Formula; Space group; System; Theory; Remark; Result; measured
Al4PAs2Sb; P3m1, trigonal; -; DFT-r2SCAN; -; bulk modulus 72 GPa; -
HfZr2O6; Immm, orthorhombic; at 4.5 GPa; DFT-PBE; -; computed smallest direct gap 3.668 eV; -
ScInGa2O6; P-3m1, trigonal; -; revTPSS; doubtful: it includes the strain energy of another functional's geometry; formation energy -2.23 eV per atom; -
Sm3Co3Ga; Cmcm, orthorhombic; -; DFT-PBE; -; formation energy -0.27 eV per atom; -
Ca2GeO4; P21/c; -; DFT-PBEsol; -; "shear modulus (Hill average) 34.80 GPa; Young's modulus (Hill average) 90.26 GPa; Poisson's ratio (Hill average) 0.297; longitudinal speed of sound in a polycrystal 5.754 km/s; transverse speed of sound in a polycrystal 3.092 km/s"; -
Sb2Se3; Pnma, orthorhombic; +1.5% uniaxial strain along [010]; DFT (LDA); -; hole mass (harmonic mean over directions) 0.362 m_e; -
zinc-blende SnC; -; -; PBE0; doubtful: the pseudopotential, basis or grid may have caused an error; computed band gap 2.73 eV; -
HfNb2MoN4; Cm; +1.5% uniaxial strain along [001]; DFT-PBE; -; "lattice constant a 12.30 Å; lattice constant b 2.977 Å; lattice constant c 5.246 Å; density 9.872 g/cm³; mean distance to the nearest neighbour 2.194 Å; shortest distance from Mo to its first shell of neighbours 2.161 Å"; -
PdAuSn8; C222; -1.5% uniaxial strain along [010]; revPBE; -; volume 26.3 Å³ per atom; -
MnZn3; P4/mmm, tetragonal; -; revPBE; -; net magnetic moment 0.00 μB per atom; -
Ag2CoCrF7; Imma, orthorhombic; -; PBE+U; -; "lattice constant a 7.542 Å; lattice constant b 10.50 Å; lattice constant c 7.771 Å"; a = 7.349, b = 10.376, c = 7.683 Å (powder, on the paper's own axes)
WSeTe; -; 2D slab, +2.4% biaxial strain in its plane; DFT (LDA); -; ionization potential 5.24 eV; -
Ga3As2P; P3m1, trigonal; -; GFN1-xTB (tight binding); -; volume 23.5 Å³ per atom; -
Fe2TiO5; Cmc21, orthorhombic; -1.5% uniaxial strain along [100]; revPBE; -; largest spin moment on one atom 3.963 μB; -
AgVO3; Fd-3m, cubic; on the lattice of AgSbO3; DFT-PBE; -; computed smallest direct gap 0.985 eV; -
B1 AlN; -; -; DFT-r2SCAN; -; "shear modulus (Hill average) 243.5 GPa; Young's modulus (Hill average) 565.5 GPa; elastic constant C11 476.6 GPa; elastic constant C12 179.4 GPa; elastic constant C44 339.0 GPa"; AlN (P63mc): shear modulus 131 GPa (ceramic, average over several tests, plate impact tests), Young's modulus 350 GPa (typical value)